Simulation summary

crystal	symmetry	system	expt.	theory	mean atomic volume [A^3/atom]
Pb₄SSeTe₂	Pmm2	-	-	PET-MAD-S 1.6 (machine-learned potential)	31.7
orthorhombic TiSiO<sub>4</sub>	#65	-	-	r2SCAN	9.1
cubic TiSrO<sub>3</sub>	#221	+2% (001) biaxial strain	unstrained TiSrO3 (Pm-3m): volume = 11.91 Å³/atom (diffraction)	PET-OMAD-S (machine-learned potential)	12.1
cubic Ga	#220	-	Ga (Cmcm): volume = 18.68 Å³/atom (257 K, diffraction)	PBEsol	17.8